Simulation summary

Crystal & Symmetry & System & experiment & Functional & Remark & Result \\
\hline
MgSc2Ru & P4/mmm & - & - & vdW-DF3-opt2 & - & DOS within ~0.2 eV of E_F 0.564 states/eV per atom; mean carrier speed at the Fermi energy 3.248 10⁵ m/s; G_VRH 37.11 GPa; VRH Young's modulus 94.70 GPa; elastic stiffness coefficient c11 176.6 GPa; elastic stiffness coefficient c12 37.78 GPa \\
MgHg2ZnTe4 & P-4m2 & +1% uniaxial strain along [001], other dimensions held & - & r2SCAN & - & conduction-band effective mass 0.07 m_e \\
La9Ru2Sn3 & P-3m1 & - & - & r2SCAN & - & atomic volume 32 A^3/atom \\
Pt5Ni4Cu & P4/mmm & - & - & LDA & - & net magnetization 0.1 μB/atom \\
Cs2InF5 & P4/mmm & - & - & PBEsol & without LO-TO splitting & ω_max(Γ) 477 1/cm \\
Ca5Tl4Sn & P4/mmm & - & - & AM05 & doubtful: it includes the strain energy of another functional's geometry & heat of formation -0.5 eV atom⁻¹ \\
Au3Ni4In2 & C2/m & - & - & r2SCAN & - & atomic volume 15 A^3/atom \\
Al2GaTe3 & C2/m & - & - & PET-OMAD-S+D3(BJ) (machine-learned potential) & - & K_0 31 GPa \\
Ba2TlPCl2 & P-6m2 & - & - & rev-vdW-DF2 & - & atomic volume 35 A^3/atom \\
MnRh5Cu2 & I4/mmm & - & - & PET-OMat-S (machine-learned potential) & - & heat of formation 0.0 eV atom⁻¹ \\
HfZrTi2O8 & P-42m & - & - & HSE06 & - & calculated bandgap energy 4.0 eV \\
VClBr3 & Pmn21 & - & - & mBEEF & - & calculated bandgap energy 0.0 eV \\
Ti4N5 & I4/m & +1.8% shear strain between [110] and [001] & - & PBEsol & - & DOS within ~0.2 eV of E_F 0.222 states/eV per atom; elastic strain energy 1.684 meV atom⁻¹; shearing stress (τ) 2.943 GPa \\
Ti2VS2Se4 & P3m1 & - & - & sX-LDA & - & net magnetization 0.1 μB/atom \\
Ca3HfTiO7 & I4mm & - & - & G0W0+BSE & - & E_b^exc of the direct-exciton ground state 0.546 eV; n at 589 nm including e–h interaction 2.075 \\
FeCoSi & Pnma & at 10 GPa & - & HSE06 & doubtful: the cells may be in different spin or electronic states, so their differences needn't come from the stated change & DOS within ~0.4 eV of E_F 0.307 states/eV per atom; spin polarisation of the electronic states near the Fermi level -24.54 %; largest atomic spin magnetic moment 2.569 μ_B \\
CaTi2O4 & Cmcm & +1.5% shear strain between [100] and [001] & - & PBEsol+DMFT & - & largest lasting magnetic moment of any d shell in the paramagnetic regime 0.223 μ_B; largest equal-time local magnetic moment of any d shell 1.335 μ_B; quasiparticle mass enhancement 1.442 \\
Cu2ZnVS4 & I-42m & - & - & PBEsol & doubtful: it relaxed to a cell whose proportions differ from the given one's by over 8% & calculated bandgap energy 0.0 eV \\
KUF6 & R-3 & - & KUF6 (C2/m): formation enthalpy -2715 kJ/mol (298.15 K, solution calorimetry) & HSE06 & - & heat of formation -3.7 eV atom⁻¹ \\
Zr2MnSi2 & C2/m & - & - & MACE-MPA-0 (machine-learned potential) & - & K_0 131 GPa \\
C18H10Cl2 & P-1 & at 2 GPa & - & rVV10 & doubtful: two programs disagree under rVV10 & conduction-band effective mass 5.05 m_e \\
Ag2MgSiO4 & I-4 & - & - & HSE06 & - & a-axis lattice constant 4.971 Å; cell length c 8.463 Å; ρ 5.274 g/cm3; mean distance to the closest neighbouring atom 1.866 Å; minimum distance from Mg to its nearest neighbors 1.947 Å; longest Mg–neighbour distance in the first coordination sphere 1.947 Å \\
UPSe & P4/nmm & +2.4% uniaxial strain along [001] & unstrained UPSe (I4/mmm): saturation moment per atom 0.3433 μB (5 K, spontaneous moment from easy-axis magnetisation) & HSE06 & - & net magnetization 0.9 μB/atom \\
Nb3TaCo4 & P4/mmm & - & - & WC & - & calculated bandgap energy 0.0 eV \\